DFT results

DyAgO2 [I4_1/amd, No. 141]
functional: PBE
density of states at the Fermi level: 0.365 states/eV per atom
spin polarization P close to the Fermi level: -96.95 %
largest atomic spin magnetic moment: 4.829 μ_B

Ag2HfWO6 [C2]
functional: PBE
atomic volume: 16.7 Å³/atom

SnPbCa2O6 [I4/m, No. 87]
functional: PBE
remark: doubtful
hole effective mass mh* harmonically averaged over directions: 2.085 m_e

Nb2FeAlBa4O12 [Amm2, No. 38], under uniaxial strain of +3% in the [010] direction
functional: PBEsol+U
magnetization M: 0.25 μ_B/atom

ordered AlP0.8Sb0.1As0.1 [Pm, No. 6], same cell size and shape as Ga10P8SbAs
functional: PBE
remark: doubtful
effective mass of electrons: 0.33 m_e

ZnCdAsBr [R3m, No. 160]
functional: PBEsol+D3(BJ)
formation energy: -0.21 eV atom⁻¹

hexagonal La2O3 [P-3m1], +3% biaxial strain in the (0001) plane
functional: PBEsol
static εr: 31.6
lab value: unstrained La2O3 (P-3m1): static permittivity 30 (approximate value)

VFeRu2 [Fm-3m, No. 225]
functional: LDA
density of states within about 0.2 eV of the Fermi energy: 1.122 states/eV per atom
average band velocity magnitude at EF: 2.948 10⁵ m/s
spin polarization P close to the Fermi level: -12.15 %
largest atomic spin magnetic moment: 2.724 μ_B

ordered Hf0.25Zr0.25Ti0.5O2 [Pmmm, No. 47], -2% (001) biaxial strain
functional: PET-OMat-S (machine-learned potential)
atomic volume: 11.5 Å³/atom

κ-AlFe3C
functional: MACE-MPA-0 (machine-learned potential)
shear modulus (VRH average): 118.3 GPa
isotropic Young's modulus in the Voigt–Reuss–Hill (VRH) scheme: 300.0 GPa
single-crystal elastic constant C11: 400.7 GPa
single-crystal elastic constant C12: 122.3 GPa
single-crystal elastic constant C44: 106.2 GPa
ν_VRH: 0.268

CdS [P-6m2]
functional: r²SCAN+rVV10
remark: doubtful: it includes the strain energy of another functional's geometry
relative energy vs. the sphalerite-type polymorph: 266.4 meV/atom

PbBaN2C2S2Cl2 [Pm, No. 6], under uniaxial strain of -2.4% in the [010] direction
functional: WC
atomic volume: 21.3 Å³/atom

W2MoSi4Ge2 [C2], -3.6% biaxial strain in the (001) plane, other dimensions held
functional: PBE
mean nearest-neighbour distance: 2.563 Å
shortest bond length from W to its first coordination sphere: 2.573 Å
d_max from W to its first coordination shell: 2.639 Å

SnPb4Se5 [I4/mmm, No. 139], +0.8% (001) biaxial strain
functional: PBEsol
atomic volume: 28.4 Å³/atom

baddeleyite (ZrO2), +1.5% (001) biaxial strain
functional: PBE
atomic volume: 12.2 Å³/atom
lab value: unstrained ZrO2 (P21/c): volume 11.88 Å³/atom (diffraction)

B31 NiSi, -2.4% (001) biaxial strain
functional: MACE-MPA-0 (machine-learned potential)
atomic volume: 11.8 Å³/atom
lab value: unstrained NiSi (Pnma): volume 12.09 Å³/atom (diffraction)

Pd4HfCaP4 [C2/m, No. 12], under uniaxial strain of +1% in the [010] direction
functional: MACE-MPA-0 (machine-learned potential)
atomic volume: 16.3 Å³/atom

Ni6PtMn [Fm-3m, No. 225], +1.2% (111) biaxial strain
functional: SevenNet-0 (machine-learned potential)
atomic volume: 11.8 Å³/atom

PdCo3Fe4 [P4/mmm, No. 123]
functional: PBE
remark: doubtful: it includes the strain energy of another functional's geometry
formation energy: -0.03 eV atom⁻¹

SnSi3CGe3 [Cm]
functional: LAK
computed band gap: 0.64 eV

hexagonal CuSe, at 2.5 GPa
functional: PBEsol
density of states within about 0.4 eV of the Fermi energy: 0.316 states/eV per atom

SnCSi6 [P-42m]
functional: SevenNet-l3i5 (machine-learned potential)
single-crystal elastic constant C44: 47.54 GPa
ν_VRH: 0.326
theoretical Vickers hardness (Hv, empirical model): 5.450 GPa
longitudinal wave velocity of the polycrystalline aggregate: 6.550 km s⁻¹
isotropic aggregate VS: 3.326 km s⁻¹
elastic-constant Debye temperature TD: 415.6 K

rock-salt TaC, ε_biax = +2.25% in the (110) plane, all other strains zero
functional: PET-OMat-S (machine-learned potential)
strain energy Es: 24.30 meV/atom
average of the two in-plane principal stresses (tension taken as positive): 14.74 GPa

Li2PbTiO4 [I-4m2], at 4 GPa
functional: PET-OMat-S+D3(BJ) (machine-learned potential)
atomic volume: 12.0 Å³/atom

Al2NiRh [P4/mmm, No. 123]
functional: MACE-MPA-0 (machine-learned potential)
remark: without LO-TO splitting
highest optical phonon frequency at Γ: 367 cm-1

Ru2W [Fd-3m, No. 227]
functional: PBE
density: 14.31 g/cc
mean nearest-neighbour distance: 2.655 Å
cell parameter a: 7.102 Å
mean distance between the tungsten site and the 16 closest atoms: 2.977 Å

SnGeSi4 [P3m1], +0.75% uniaxial strain along [1-100]
functional: LDA
frequency of the lowest Γ-point optical mode (negative values denote imaginary frequencies): 62.00 cm-1

Mn5Ca4Ge6 [Cmc2_1, No. 36]
functional: PBE
magnetization M: 0.18 μ_B/atom

In2CTe [R-3m, No. 166], at 1.5 GPa
functional: SCAN
density of states within about 0.2 eV of the Fermi energy: 0.306 states/eV per atom
average band velocity magnitude at EF: 8.503 10⁵ m/s

GaB3P4 [Cm, No. 8]
functional: PET-MAD-S 1.6 (machine-learned potential)
remark: without LO-TO splitting
highest optical phonon frequency at Γ: 762 cm-1

ordered AlAs0.5Sb0.5 [R3m, No. 160]
functional: optB88-vdW
hole effective mass mh* harmonically averaged over directions: 0.192 m_e
shear modulus (VRH average): 34.75 GPa
isotropic Young's modulus in the Voigt–Reuss–Hill (VRH) scheme: 86.26 GPa
single-crystal elastic constant C11: 106.7 GPa
single-crystal elastic constant C12: 31.79 GPa

VInSrO4 [I4mm, No. 107], same cell size and shape as SrInCrO4
functional: rSCAN
density of states within about 0.2 eV of the Fermi energy: 0.371 states/eV per atom